DFT results

Crystal & Space group & Case & experimental value & Theory & Remark & Result \\
\hline
F₇FePdTl₂ & Imma & - & - & PBE+U & - & net magnetic moment μ 0.3 Bohr magnetons per atom \\
barium stannate & Imma & relaxed from Imma & BaSnO3 (Pm-3m): volume 13.87 Å³/atom (diffraction) & SevenNet-l3i5 (machine-learned potential) & - & volume 15 Å³/atom \\
ordered In₀.₅Al₀.₅B₂Sb₃ & Cm & - & - & PET-OMAD-S (machine-learned potential) & - & E_form 0.4 eV per atom \\
orthorhombic barium titanate & - & - & a = 3.99, b = 5.669, c = 5.682 Å (diffraction, on the paper's own axes); BaTiO3 (P4mm): density 5.9 g/cm³ (single crystal, given as specific gravity) & DFT (PBE) & - & D_calc 5.715 g/cm3; mean distance to the closest neighbouring atom 2.069 Å; unit-cell edge length a 3.982 Å; lattice constant b 5.808 Å; cell parameter along the c axis 5.860 Å; closest interatomic contact involving titanium 1.849 Å \\
rutile nickel fluoride & P4₂/mnm & - & - & DFT (PBEsol) & without LO-TO splitting & maximum zone-center phonon frequency (no LO-TO splitting) 490 cm-1 \\
AsBiW & Pmn2₁ & - & - & PET-OMAD-S (machine-learned potential) & without LO-TO splitting & maximum zone-center phonon frequency (no LO-TO splitting) 269 cm-1 \\
HfO₄Sn & Cmmm & - & - & DFT (PBE) & - & E_form -2.6 eV per atom \\
Li₃Te₃Tl & Pm3̄m & under biaxial strain of -0.5% in the (111) plane & - & MACE-MPA-0 (machine-learned potential) & - & strain energy per atom 0.172 meV atom⁻¹; half-trace of the in-plane stress tensor (compression negative) -0.173 GPa \\
2H-aluminum nitride & - & under biaxial strain of +3% in the (0001) plane & - & r2SCAN meta-GGA & - & strain energy per atom 26.50 meV atom⁻¹; half-trace of the in-plane stress tensor (compression negative) 12.92 GPa \\
orthorhombic perovskite magnesium metagermanate & - & -3% [001] uniaxial strain & - & mBJ & - & electron effective mass 0.46 m₀ \\
GeSi4C4Sn & Imm2 & -2% biaxial strain in the (001) plane & - & MACE-MPA-0 (machine-learned potential) & - & volume 13 Å³/atom \\
HfSe₄Sn & Cmmm & - & - & DFT (PBE) & - & E_form -0.7 eV per atom \\